Simulation summary

NaLiGeTeO6 (R3), +2% biaxial strain in the (0001) plane, other dimensions held by PBEsol → calculated direct gap Eg,dir 2.923 eV
ordered In₀.₅Ga₀.₅N (#166) by HSE06 → calculated direct gap Eg,dir 1.885 eV; vs experiment: In0.5Ga0.5N (alloy, wurtzite, P63mc): band gap = 1.75 eV (film, 295 K, optical absorption)
WO₃ (tungstic oxide) (#113), ε_biax = +1.5% in the (110) plane by DD-RSH-CAM → calculated direct gap Eg,dir 3.016 eV; vs experiment: unstrained WO3 (P21/c): smallest direct gap = 3.5 eV (direct optical gap, photoelectrochemical)
orthorhombic BaSi2 (Pnma), at 4 GPa by HSE06 → calculated direct gap Eg,dir 1.248 eV; vs experiment: BaSi2 (Pnma): smallest direct gap = 1.39 eV (film, 500 nm, 295 K, direct absorption edge from photocurrent spectrum)
Ge₃SbO₄F₃ (#146), at the lattice parameters of Ge₃PO₄F₃ by HSE06 → calculated direct gap Eg,dir 3.916 eV
IF5 (Cmc21), at 3 GPa by evGW0@PBEsol → calculated direct gap Eg,dir 8.464 eV
low-cristobalite aluminum orthophosphate by HSE06@PBE → calculated direct gap Eg,dir 7.492 eV
In₄GaB₂P₇ (#44), ε_biax = +2% in the (010) plane by HSE06 → calculated direct gap Eg,dir 1.080 eV, median optical transition energy 4.920 eV
Mg₂Hg₆S₅Se₃ (#156), (112̄0) biaxial strain, ε∥ = +2.4%, ε⊥ = 0 by HSE06 → calculated direct gap Eg,dir 0.287 eV
MgHg₄STe₄ (#119) by HSE06 → calculated direct gap Eg,dir 0.571 eV
C₁₆H₈N₂ (#2), P = 2 GPa by DD-PBE0 → calculated direct gap Eg,dir 2.811 eV
ordered GaSe₀.₅S₀.₅ (#164) by r2SCAN+D3(BJ) → calculated direct gap Eg,dir 1.806 eV